## Sb5GaP5As [Pmm2], on the lattice of In5GaP5As
SCAN+rVV10 results
theoretical E_g: 0.00 eV

## Fr2KAlCl6 [Fm-3m]
PBEsol results
lowest optical phonon frequency at Γ (imaginary shown as negative): 34.43 cm^-1
mean clamped-ion dielectric constant: 2.882
strong-absorption onset (α = 10 μm⁻¹): 5.948 eV
spectral reflectance at 589 nm: 8.557 %
real refractive index (589 nm): 1.827
imaginary refractive index (589 nm): 0.000

## Sn4Cd2S3Te3 [P2/m]
SevenNet-l3i5 (machine-learned potential) results
ΔE_f: -0.31 eV atom⁻¹

## rutile germanium oxide
rigid-ion Morse (force field) results
G_VRH: 164.3 GPa
VRH Young's modulus: 412.6 GPa
C11: 435.2 GPa
C12: 184.1 GPa
C13: 184.5 GPa
C33: 576.9 GPa
observed: shear modulus 150.8 GPa (rutile structure, 298 K, isotropic average), Young's modulus 378 GPa (tetragonal, isotropic average), C11 337.2 GPa (single crystal, ultrasonics), C12 188.2 GPa (rutile structure, 298 K), C13 187.4 GPa (single crystal, ultrasonics), C33 599.4 GPa (rutile structure, 298 K)

## In4NSb3 [P3m1]
TM results
V/N: 29.2 Å³/atom

## Sr3GeO [Pnma], +1.5% biaxial strain in the (001) plane
mBJ results
theoretical E_g: 0.79 eV

## Ni2Pd2Co4Fe11Mn [I4mm]
r2SCAN results
ΔE_f: -0.10 eV atom⁻¹

## MnWCaP2 [I-4m2], -1% uniaxial strain along [100]
MVS results
theoretical E_g: 0.00 eV

## CoMnV6 [Cmmm], P4/mmm order
HISS results
near-Fermi-level density of states (DOS, window half-width ≈ 0.4 eV): 0.680 states/eV per atom

## monoclinic vanadium(IV) telluride
HSE06 results
remark: doubtful: it includes the strain energy of another functional's geometry
ΔE_f: -0.40 eV atom⁻¹

## Ru2NbV3 [P4/mmm]
SCAN+rVV10 results
near-Fermi-level density of states (DOS, window half-width ≈ 0.2 eV): 0.977 states/eV per atom

## MnFeCo2Ni [Fmm2], -1.2% biaxial strain in the (001) plane
PBEsol results
magnetic moment per atom: 1.44 μ_B/atom

## CrNaSe2 [P-3m1]
PET-OMat-S (machine-learned potential) results
G_VRH: 26.71 GPa
VRH Young's modulus: 67.17 GPa
C11: 92.13 GPa
C12: 29.60 GPa
C13: 24.45 GPa
C33: 76.09 GPa

## In4NAs2Sb [R3m], -2% uniaxial strain along [0001]
TASK results
near-Fermi-level density of states (DOS, window half-width ≈ 0.2 eV): 0.095 states/eV per atom

## BaSrIn4O8 [Pm], at 4 GPa
HSE06 results
theoretical minimum vertical band gap: 3.888 eV

## In2Ni2Co2CdMg [P-4m2]
r2SCAN results
near-Fermi-level density of states (DOS, window half-width ≈ 0.2 eV): 0.502 states/eV per atom
DOS spin polarization near E_F: -24.11 %
maximum atom-resolved spin moment: 1.556 Bohr magnetons